VNbHf₂N₄ (space group C2/m) by SevenNet-l3i5 (machine-learned potential) → lowest zone-center optical phonon frequency (negative if imaginary) 52.88 cm^-1
GeSiO₄ (space group Cmmm), biaxial ε∥ = +1%, (100) plane by HSE06@PBE → computed smallest direct gap 4.743 eV
dilithium telluride (Li₂Te) (space group Fm3̄m), at p = 4 GPa by DFT (PBEsol) → lattice constant a 6.206 angstrom, crystal density 3.932 g/cm^3, mean distance to the closest neighbouring atom 2.687 angstrom; vs measured: Li2Te (antifluorite, Fm-3m) at ambient pressure: a = 6.517 Å; Li2Te (fluorite, Fm-3m) at ambient pressure: density 3.39 g/cm³ (X-ray)
NbLaBa₂O₆ (space group C2/m), biaxial ε∥ = +0.75%, (010) plane by DFT (PBEsol) → me* 0.77 m_e
SnHfSr₂O₆ (space group C2/m) by MACE-MPA-0 (machine-learned potential) → average volume per atom 13.8 Å³ per atom
GaCu₂ScO₄ (space group P3̄m1), at p = 3 GPa by DFT (PBEsol) (remark: without LO-TO splitting) → top zone-centre optical mode 761 cm^-1
rock-salt CrN (space group Fm-3m) by MACE-MPA-0 (machine-learned potential) (remark: not the ground state) → B0 145 GPa; vs measured: bulk modulus 257 GPa (powder, 300 K, synchrotron X-ray diffraction in a large-volume press)
Sn₃MgS₄ (space group R3̄m) by DFT (PBE) → heat of formation -0.61 eV atom⁻¹
Sn₂HfS₃Se₃, freestanding sheet by HSEsol (remark: doubtful) → ionization potential 6.82 eV
AlInSc₂O₆ (space group R3) by DFT (PBEsol) → me* 0.49 m_e
sodium hexafluoroindate (Na₃InF₆) (space group Fm3̄m) by DFT (PBEsol) → average volume per atom 15.1 Å³ per atom
Ga₃InCu₄O₈ (space group C2/m) by DFT-LDA → shortest Cu–neighbor distance in the first coordination shell 1.805 angstrom, longest Cu–neighbour distance in the first coordination sphere 1.820 angstrom
La3Pb (space group Pm-3m) by r²SCAN+SOC (remark: doubtful) → ⟨vF⟩ 3.200 10⁵ m/s
TaSiC₂ (space group Pmm2) by DFT-LDA → average volume per atom 11.2 Å³ per atom
MnEr₂S₄ (space group P2₁) by DFT (PBE) → average volume per atom 21.1 Å³ per atom
Zr₄Se₇S, freestanding sheet, keeping the Mo₄Se₇S lattice by GFN1-xTB (tight binding) → computed smallest direct gap 0.368 eV